Simulation summary

We ran PBEsol on SnSi2Ge4C (space group Pm, No. 6) and found that its mean atomic volume is 20 Å^3/atom.
We ran r²SCAN+D4 on Ga5P2Sb3 (space group Imm2, No. 44) and found that its mean atomic volume is 25 Å^3/atom.
We ran PBEsol on Sc3InN4 (space group Pmmm, No. 47) ((010) biaxial strain, ε = +1.2%) and found that its mean atomic volume is 12 Å^3/atom.
We ran optB86b-vdW on MgZr2Sn (space group P4/mmm, No. 123) and found that its mean atomic volume is 21 Å^3/atom.
When BaSrOsH6 (space group F-43m) is calculated with LDA, the mean atomic volume is 13 Å^3/atom.
When Hf2Zr2S3Se5 (space group P3m1, No. 156) ((0001) biaxial strain, ε = -1.5%) is calculated with HSE06+D3(BJ), the mean atomic volume is 22 Å^3/atom.
When ZrWSn2Se6S2 (space group C2/m, No. 12) is calculated with PET-MAD-S 1.6 (machine-learned potential), the mean atomic volume is 26 Å^3/atom.
We ran LDA on HfIr2Si2 (space group I4/mmm, No. 139) and found that its mean atomic volume is 15 Å^3/atom.
When Rb2AuBr (space group Cmcm, No. 63) is calculated with CAM-B3LYP, the mean atomic volume is 41 Å^3/atom.
We ran PBEsol on MnCo4Al2In (space group Pmmm) and found that its mean atomic volume is 12 Å^3/atom.
We ran PET-MAD-S 1.6 (machine-learned potential) on BAl3P3Sb (space group Pmm2, No. 25) and found that its mean atomic volume is 20 Å^3/atom.
We ran HSE06 on Mn2GaC MAX phase (space group P63/mmc) and found that its mean atomic volume is 12 Å^3/atom.
When zinc-blende BeS ((111) biaxial strain, ε = -1.5%) is calculated with WC, the mean atomic volume is 14 Å^3/atom.
We ran PBEsol on HfNbZnIn (space group P4mm) and found that its mean atomic volume is 18 Å^3/atom.
When SrCu2O3 (space group Pmmn, No. 59) (-0.5% strain applied along the [001] axis) is calculated with MACE-MPA-0 (machine-learned potential), the mean atomic volume is 14 Å^3/atom.
When TiAg (space group Pmma, No. 51) ((010) biaxial strain, ε = -2.4%) is calculated with PBEsol, the mean atomic volume is 16 Å^3/atom. When unstrained TiAg (P4/mmm) is measured, the volume is 17.17 Å³/atom (diffraction).
We ran optB88-vdW on PdPbF6 (space group R-3, No. 148) and found that its mean atomic volume is 15 Å^3/atom.
We ran PBEsol on TiIrCu4 (space group F-43m, No. 216) and found that its mean atomic volume is 12 Å^3/atom.
We ran PET-OMAD-S (machine-learned potential) on zinc-blende MgSe (space group F-43m) (+3% biaxial strain in the (110) plane) and found that its mean atomic volume is 27 Å^3/atom.
When MgCdSe2 (space group I-42d) is calculated with LDA, the mean atomic volume is 26 Å^3/atom.
We ran GAM on MgHg3Se2Te2 (space group Cmm2, No. 35) and found that its mean atomic volume is 35 Å^3/atom.
We ran LDA on Te (space group P3221, No. 154) and found that its mean atomic volume is 32 Å^3/atom.
We ran PBEsol on Zr2ZnSi2 (space group C2/c, No. 15) and found that its mean atomic volume is 16 Å^3/atom.
We ran r2SCAN on Ni4MnGe3 (space group Im-3m, No. 229) (remark: not the ground state) and found that its mean atomic volume is 12 Å^3/atom.